First-principles data

With DFT-PBEsol, we obtain for PbSnTe2 (P4/mmm) (-0.75% biaxial strain in the (001) plane) an energy relative to the unstrained structure of 1.595 meV atom⁻¹ and an average in-plane normal stress (+ tensile, − compressive) of -1.062 GPa.
Calculations on Nb2MoAs6 (C222) with optB88-vdW (remark: doubtful: it includes the strain energy of another functional's geometry) yield a ΔH_f of -0.1 eV per atom.
With PET-OMat-S (machine-learned potential), we obtain for K2SnHfSe4 (Imma) an isotropic aggregate V_S of 2.166 km s⁻¹ and a Debye temperature from elastic constants of 233.5 K.
Calculations on PbGe₄O₉ (C2, #5) ([100] axis strained uniaxially by +1.2%) with DFT-PBEsol (remark: doubtful) yield a hole effective mass (harmonic mean over directions) of 2.986 mₑ.
Calculations on Sr2IrO4 (P2/m) with optB88-vdW yield a DOS near E_F (about ±0.2 eV) of 0.503 states/eV per atom, a spin polarization P close to the Fermi level of -78.32 % and a largest local spin magnetic moment μ_spin of 0.540 μ_B. Experimentally, Sr2IrO4 (I41/acd) has an ordered moment of 0.3 μB (for Ir).
With DFT-PBEsol, we obtain for Cu₂PbS₂Te (Imm2, #44) (1.5 GPa) a volume per atom of 22 Å3/atom.
With PET-OMat-S (machine-learned potential), we obtain for MoSn₂ (Fddd, #70) a bulk modulus K of 116 GPa.
Calculations on TiPtTe₄ (P2/m, #10) (1 GPa) with rev-vdW-DF2 yield a volume per atom of 26 Å3/atom.
Calculations on CdPb₃Zn₂O₆ (Cmm2, #35) (in the CdSn₃Zn₂O₆ lattice) with GW (G0W0@r2SCAN) yield a calculated band gap E_g of 0.7 eV.
With WC, we obtain for L12 FePd₃ (FM state) a volume per atom of 14 Å3/atom.
With PET-OMat-S (machine-learned potential), we obtain for Co₂ZnGa (I4/mmm, #139) a shear modulus (VRH average) of 43.28 GPa, an E_Hill of 117.3 GPa, a frequency of the highest optical mode at Γ in the computed cell of 249.7 1/cm and a Poisson's ratio ν_H in the Hill approximation of 0.355.
With DFT-r2SCAN, we obtain for YTaO₄ (Cmc2₁, #36) (remark: doubtful) an effective mass of electrons of 1.59 mₑ.
With HSE06+D3(BJ), we obtain for C5H5NTe3 (P-1) (+2.4% biaxial strain in the (001) plane) a calculated direct band gap of 0.985 eV.
Calculations on RhPt₃ (Pm-3m, #221) with r2SCAN-L yield a DOS near E_F (about ±0.2 eV) of 1.866 states/eV per atom and an average v_F of 3.276 10⁵ m/s.
Calculations on CaCu₃O₄ (Pm-3n, #223) with LDA (VWN) yield a DOS near E_F (about ±0.4 eV) of 0.405 states/eV per atom.
With DFT-PBEsol, we obtain for Ni₄N₃ (I4/mmm, #139) a DOS near E_F (about ±0.2 eV) of 0.768 states/eV per atom.
Calculations on ScSi₂ (Cmcm, #63) with DFT-PBEsol yield a ΔH_f of -0.6 eV per atom.
With MACE-MPA-0 (machine-learned potential), we obtain for Ga2Se2Te (I41md) a volume per atom of 30 Å3/atom. In the lab, it shows a volume of 28.26 Å³/atom (diffraction).
Calculations on Mg₆Pd₂AlGa (Pmm2, #25) ([010] axis strained uniaxially by -1%) with HSE12s yield a calculated band gap E_g of 0.0 eV.
With HSE12s, we obtain for Nb3B4 (Immm) (+1% biaxial strain in the (100) plane) a DOS near E_F (about ±0.2 eV) of 0.266 states/eV per atom, an energy relative to the unstrained structure of 4.248 meV atom⁻¹ and an average in-plane normal stress (+ tensile, − compressive) of 6.495 GPa.
Calculations on La₆IrO₁₂ (R-3, #148) ((0001) plane strained biaxially by +1%) with mBEEF yield a net spin moment of 0.2 μB/atom.
With MACE-MPA-0 (machine-learned potential), we obtain for La₄GeAsTe₂ (P2/m, #10) a ΔH_f of -1.5 eV per atom.
With rev-vdW-DF2, we obtain for Cs2SnGeI6 (R3m) (+2% uniaxial strain along [11-20]) a calculated band gap E_g of 0.3 eV. Experiment gives Cs2SnGeI6 (alloy, R3m) a band gap of 1.5 eV (film, optical absorption).
With DFT-PBEsol, we obtain for Ti₃Pb (I4/mmm, #139) a DOS near E_F (about ±0.2 eV) of 1.242 states/eV per atom and an average v_F of 2.311 10⁵ m/s.
With rVV10, we obtain for C₂H₈ClN₅O (P-1, #2) ([001] axis strained uniaxially by -3%) (remark: doubtful) an effective mass of electrons of 4.08 mₑ.
Calculations on Sc₃Cu₄ (I4/mmm, #139) ((001) plane strained biaxially by +1.6%) with SevenNet-0 (machine-learned potential) yield an energy relative to the unstrained structure of 1.722 meV atom⁻¹ and an average in-plane normal stress (+ tensile, − compressive) of 1.116 GPa.
Calculations on Pd₄AuCuSn₄ (Pm, #6) with r2SCAN+rVV10 yield a DOS near E_F (about ±0.2 eV) of 0.318 states/eV per atom.
With r2SCAN+rVV10, we obtain for CaBr₂ (R-3m, #166) a volume per atom of 32 Å3/atom. Measurements on CaBr2 (Pnnm) find a volume of 32.74 Å³/atom (diffraction).
With DFT (LDA), we obtain for UCdO4 (R-3m) a hole effective mass (harmonic mean over directions) of 1.399 mₑ.
With DFT-r2SCAN, we obtain for Li9BiSb2 (Immm) (-1.5% biaxial strain in the (001) plane) a hole effective mass (harmonic mean over directions) of 0.285 mₑ, an energy relative to the unstrained structure of 2.352 meV atom⁻¹ and an average in-plane normal stress (+ tensile, − compressive) of -1.448 GPa.
Calculations on HfO₂ (Pbcn, #60) (under uniaxial strain of +1.5% in the [001] direction, other dimensions fixed) with MS-PBEl yield a calculated band gap E_g of 4.8 eV. Experimentally, unstrained HfO2 (amorphous) has a band gap of 5.7 eV (electron energy loss spectroscopy).
Calculations on GdAgOSe (P4/nmm, #129) with DFT-r2SCAN yield an effective mass of electrons of 0.23 mₑ.